First-principles data

| Compound | Symmetry | Case | Method | Remark | Result | lab value |
|---|---|---|---|---|---|---|
| La$_2$GaAl$_2$Ge | P$\bar{6}$m2 | - | HISS+SOC | - | calculated energy band gap 0.00 eV | - |
| BTeF | R3m | - | r²SCAN+D3(BJ) | doubtful | directional harmonic mean hole mass ⟨1/m$_h$*⟩⁻¹ 0.256 mₑ | - |
| SnTi$_3$C$_2$Ge$_2$ | Pmm2 | - | HSE | - | average DOS within approximately ±0.2 eV of the Fermi level 0.427 states/eV per atom | - |
| LuSeCl | F$\bar{4}$3m | - | AM05 | - | calculated minimum direct band gap 2.004 eV | - |
| CaZn$_2$As$_2$ | P$\bar{3}$m1 | - | GGA-PBEsol | - | mean atomic volume 20.3 A^3/atom | volume = 21.03 Å³/atom (diffraction) |
| TiRh$_4$Al$_3$ | P4/mmm | - | PET-OMat-S (machine-learned potential) | - | mean atomic volume 13.9 A^3/atom | - |
| tetragonal scheelite BiVO4 | I41/a | -1.5% biaxial strain in the (110) plane | optB88-vdW | - | mean atomic volume 13.1 A^3/atom | unstrained BiVO4 (Pbcn): volume = 13.51 Å³/atom (diffraction) |
| KAlTe$_2$ | I4/mcm | - | GGA-PBEsol | - | ΔE$_f$ -0.76 eV per atom | - |
| CaPbF$_6$ (calcium hexafluoroplumbate) | R$\bar{3}$ | - | HSE06+BSE | - | lowest direct exciton binding energy 1.681 eV; E$_{opt}$ (first bright exciton) 3.244 eV; BSE refractive index at 589 nm 1.771 | - |
| SnSi$_2$Ge$_3$ | Cm | -1% (001) biaxial strain | r²SCAN | - | mean atomic volume 23.2 A^3/atom | - |
| Ba$_3$La$_4$O$_9$ | R$\bar{3}$ | - | r²SCAN | - | ΔE$_f$ -3.27 eV per atom | - |
| GaAlB$_2$N$_4$ | Amm2 | -2.25% (001) biaxial strain | PET-OMat-S (machine-learned potential) | - | E$_{strain}$ 12.63 meV per atom; mean in-plane stress (negative in compression) -11.09 GPa | - |